crystal, symmetry, functional, result, experiment
BaCuSF, "P4/nmm, no. 129", B3LYP, heat of formation -2.3 eV/atom, -
LiBaB9O15, "R-3c, no. 167", DFT (LDA), lattice constant a 10.811 angstrom; lattice parameter c 17.010 angstrom, "a = 10.964, c = 17.033 Å (293 K, diffraction)"
CePt, "Cmcm, no. 63", RPBE, m_spin(Ce) 0.53 Bohr magnetons, -
Ni, "Fm-3m, no. 225", r²SCAN+rVV10, binding energy per atom relative to free atoms 4.91 eV/atom, cohesive energy = 4.47 eV per atom (heat of sublimation)
Ba3P3O10Cl, "Pca2_1, no. 29", DFT (r2SCAN), V/N 17 Å3/atom, "volume = 16.64 Å³/atom (293 K, diffraction)"
Tl2Ba2CaCu2O8, I4/mmm, AM05, m_spin(Cu) 0.00 Bohr magnetons, -
MgCu2-type CeAl2, -, MS2, total magnetic moment per atom 0.4 μB per atom, -
goslarite (ZnSO4·7H2O), -, B3LYP, heat of formation -1.1 eV/atom, "formation enthalpy = -735.6 kcal/mol for ZnSO4(H2O)7 (goslarite, 298 K)"
CrCl2, "Pnnm, no. 58", vdW-DF-cx, m_spin(Cr) 3.29 Bohr magnetons, "ordered moment = 3.86 μB (distorted rutile, for Cr)"
H4B2O4, "P2_1/c, no. 14", rev-vdW-DF2, heat of formation -1.4 eV/atom, "H4B2O4 (phase not stated): formation enthalpy = -1410 kJ/mol, or -1.461 eV/atom (single crystal, 298.15 K, solution reaction calorimetry)"
orthorhombic PdGe, -, DFT (PBEsol), V/N 16 Å3/atom, volume = 15.75 Å³/atom (diffraction)
marcasite-type RuSb2, "Pnnm, no. 58", vdW-DF2, lattice constant a 6.185 angstrom; length of lattice vector b 6.984 angstrom; lattice parameter c 3.381 angstrom, "a = 5.951, b = 6.674, c = 3.179 Å (diffraction, on the paper's own axes)"